compound & space group & measured & theory & result \\
\hline
NdMg7 & Fm-3m & - & DFT (PBE) & volume per atom 25.6 Å³ per atom \\
KYbO$_2$ & I$\bar{4}$2d, No. 122 & - & DFT (PBEsol) & PBEsol band gap excluding f states (at the Hubbard-I valence) 3.1 eV \\
BaBe5P4 & I-4m2 & - & r2SCAN meta-GGA & volume per atom 15.6 Å³ per atom \\
SrZn$_2$Sb$_2$ & Pnma, No. 62 & SrZn2Sb2 (P-3m1): volume = 27.06 Å³/atom (diffraction) & r2SCAN meta-GGA & volume per atom 26.5 Å³ per atom \\